Benchmark for YPo (Fm-3m)

Lattice constant a: calculated: r2SCAN meta-GGA 6.336 Å; DFT (PBEsol) 6.25 Å | lab: 6.251 Å (diffraction)
Volume: calculated: SOGGA11 31.74 Å³/atom; r²SCAN-L 31.74 Å³/atom; r²SCAN+rVV10+SOC 31.31 Å³/atom; HSE06 hybrid DFT 31.38 Å³/atom; optB86b-vdW 31.12 Å³/atom; r²SCAN+SOC 31.78 Å³/atom; DFT-LDA 29.68 Å³/atom; r²SCAN+rVV10 31.32 Å³/atom; optPBE-vdW 32.21 Å³/atom; rev-vdW-DF2 31.67 Å³/atom; r2SCAN meta-GGA 31.8 Å³/atom; DFT (PBEsol) 30.55 Å³/atom; PBEsol+SOC 30.58 Å³/atom; OFR2 30.67 Å³/atom | lab: 30.53 Å³/atom (diffraction)